Calculated properties

Crystal	Space group	System	Theory	Average volume per atom [Å³/atom]	lab value
Gd2Mn2Al	#64	-	PBE+U	21.4	-
Rh2CdSn	#225	-	DFT (PBEsol)	16.1	-
hcp Ti	-	+3% axial strain in the [11-20] direction	MEAM (force field)	17.8	unstrained Ti (P63/mmc): volume 17.66 Å³/atom (diffraction)
Si3C	#115	-	r2SCAN meta-GGA	14.7	-
TaV2MoO6	#146	-	DFT (PBE)	10.6	-
FeSi-type RuGe	-	pressurized to 2 GPa	SCAN	13.9	-
CoAgSn2	#164	-	MACE-MPA-0 (machine-learned potential)	20.1	-
tetragonal SrTiO3	I4/mcm	-	PET-OMAD-S (machine-learned potential)	11.7	volume 11.84 Å³/atom (diffraction)
MgSnCSe	R3m	-	DFT (PBEsol)	21.6	-
NiAs-type PdTe	-	-	vdW-DF-C09	21.6	volume 21.17 Å³/atom (diffraction)
GaGe2SbSe5	#156	-	rev-vdW-DF2	23.5	-
ordered Hg0.25Zn0.75S	#6	pressurized to 3 GPa	DFT (PBEsol)	19.9	-